At the rSCAN level, rock-salt TiN ([001] axis strained uniaxially by -2%) shows a calculated bandgap of 0.00 eV. In the lab, unstrained TiN (rock-salt (B1), Fm-3m) shows a band gap of 0 eV (a metal, no gap).
At the GGA-PBE level, LaPdInO4 (I4mm, tetragonal) shows an atomic volume of 13.9 Å3/atom.
According to DFT-LDA, ordered Sn0.3Ge0.4Si0.3 (Cm, monoclinic) (remark: doubtful: it includes the strain energy of another functional's geometry) has a ΔE_f of 0.07 eV atom⁻¹.
At the HSE level, 2H delafossite CuInO2 shows a calculated lowest direct band-gap energy E_dir of 2.445 eV.
According to GGA-PBE, MgCdZn2O4 (P3m1) (+1.5% biaxial strain in the (11-20) plane) has an atomic volume of 13.6 Å3/atom.
At the GGA-PBEsol level, Cu4PbP10 (R3m, rhombohedral) (remark: doubtful: the gap is so narrow that the bands may be inverted) shows a harmonic mean of the directional hole effective masses of 0.372 m0.
According to PBEsol0, Sn2Zn2S3Se (P3m1, trigonal) has a calculated lowest direct band-gap energy E_dir of 2.563 eV.
At the PBE+D3(BJ) level, BiTaC2 (P63mc, hexagonal) shows an electron effective mass m* of 0.55 m0.
At the PW91 level, Cu (Fm-3m) shows an atomic volume of 12.0 Å3/atom. In experiments on it, the volume is 11.58 Å³/atom (diffraction).
According to PET-OMAD-S (machine-learned potential), Cd3PAs (Pmm2, orthorhombic) has an isotropic shear modulus μ (Hill approximation) of 20.27 GPa and a Young's modulus E in the Hill approximation of 54.13 GPa.
At the SevenNet-0 (machine-learned potential) level, Pb2SnTiO6 (Fm-3m, cubic) shows an atomic volume of 13.3 Å3/atom.
According to PET-OMAD-S (machine-learned potential), CsGaS2-mC16 (C2/c) (+1.2% biaxial strain in the (001) plane) has an atomic volume of 30.7 Å3/atom. Measurements on unstrained CsGaS2 (C2/c) find a volume of 30.83 Å³/atom (diffraction).
At the GGA-PBEsol level, In3AsSb2 (Imm2) (+1.5% uniaxial strain along [100]) shows an atomic volume of 32.6 Å3/atom.
According to r²SCAN, Ta5NbC2N4 (Cm, monoclinic) ([001] axis strained uniaxially by +1.5%) has an atomic volume of 11.8 Å3/atom.
According to GGA-PBE, anti-NiAs-type NbN has a mass density of 8.272 g/cc, an average nearest-neighbor distance of 2.215 Å, a lattice parameter along the a axis of 2.983 Å, a lattice parameter c of 5.570 Å and a shortest interatomic distance involving Nb of 2.215 Å. Measurements on NbN (P63/mmc) find a = 2.968, c = 5.535 Å (δ', anti-NiAs type, nominal formula, NbNx). Measurements on NbN (cubic, Fm-3m) find a density of 8.47 g/cm³ (298 K).
At the rev-vdW-DF2 level, MoSO6 (Pmn21) shows a ΔE_f of -1.37 eV atom⁻¹.